DFT results

crystal & space group & case & method & remark & result & experiment \\
\hline
ZrN & P63/mmc & - & DFT-PBEsol & - & N(E) within ~0.4 eV of E$_{F}$ 0.269 states/eV per atom & - \\
Al$_{2}$Ni & #164 & (11-20) surface, thickness t = 4.2 Å & DFT-PBEsol & - & N(E) within ~0.2 eV of E$_{F}$ 0.579 states/eV per atom & - \\
FeSi-type OsSi & #198 & (001) surface, thickness t = 7.2 Å & vdW-DF2 & doubtful: it includes the strain energy of another functional's geometry & surface energy γ 1.98 J/m^2 & - \\
Al$_{2}$AsGa$_{2}$P$_{3}$ & #6 & neutral As monovacancy (V$_{As}$) (next to 4 Ga), supercell size: 32 atoms & DFT-PBEsol & - & average displacement of first-nearest-neighbor atoms away from the defect site -0.153 Å; greatest distance moved by any host atom 0.366 Å & - \\
CaF2-type NiSi$_{2}$ & - & (110) surface, thickness t = 13.5 Å & DFT-PBE & - & surface energy γ 1.10 J/m^2 & - \\
Cd$_{4}$LaNaP$_{4}$ & #10 & (100) surface, thickness t = 14.0 Å & DFT-PBE & - & ionization energy 4.26 eV & - \\
Al$_{2}$NP & #156 & (11-20) surface, thickness t = 5.2 Å & HSE06+D3(BJ) & - & calculated band gap 2.31 eV & - \\
zinc-blende GaN & #216 & (110) surface, thickness t = 15.9 Å & DFT-PBEsol & - & calculated min. direct gap 1.565 eV & bulk GaN (sphalerite, F-43m): band gap 3.27 eV \\
CdCl$_{4}$Mg & #12 & 2D form, N = 2 layers & HSE06@PBE & - & calculated band gap 5.45 eV & - \\
WMo & Cmmm & (010) surface, 4.4 Å film & DFT-PBEsol & - & mean nearest-neighbour (NN) spacing 2.572 Å; geometric slab thickness excluding atomic radii 2.150 Å; shortest nearest-neighbor distance 2.488 Å & - \\
As$_{2}$Mn$_{2}$Sr & #164 & (11-20) surface, thickness t = 5.9 Å & DFT-r2SCAN & not the ground state; doubtful & electron work function 3.31 eV & - \\
α-MoO3 & Pnma & sheet, 1 layer & rev-vdW-DF2 & - & calculated band gap 1.66 eV & bulk MoO3 (orthorhombic alpha-MoO3, Pnma): band gap 3.2 eV \\